First-principles data

LaOSbSe<sub>2</sub> (P2/c) (start: r²SCAN) was studied in G₀W₀@r2SCAN, where its least direct gap by G0W0 from r2SCAN equals 1.24 eV and its excess of the least direct gap over the band gap by G0W0 from r2SCAN equals 0.00 eV. In experiments on LaOSbSe2 (P4/nmm), the band gap is 1.0 eV (powder, diffuse reflectance).

Within r2SCAN0, BaClF (barium chlorofluoride) (F-43m) is found to have a calculated band gap of 8.6 eV.

EuGa<sub>2</sub>Se<sub>4</sub> (Cccm) was studied in r2SCAN+rVV10, where its energy of formation equals -1.2 eV/atom.

BeCo<sub>2</sub>Re<sub>2</sub>Si (C2/m) was studied in r²SCAN, where its net moment equals 0.0 μB/atom.

Mn<sub>5</sub>O<sub>24</sub>Si<sub>8</sub>Zr (C222) was studied in r2SCAN+U+rVV10, where its energy of formation equals -2.8 eV/atom.

AlSiTe<sub>4</sub>Tl (I222) was studied in HSEsol, where its energy of formation equals -0.4 eV/atom.

Within r2SCAN+U, NiMn2Cl6 (C2/m) is found to have an energy of formation of -1.4 eV/atom.

NaAgBrCl (P-6m2) was studied in HSEsol, where its volume equals 27 Å³/atom.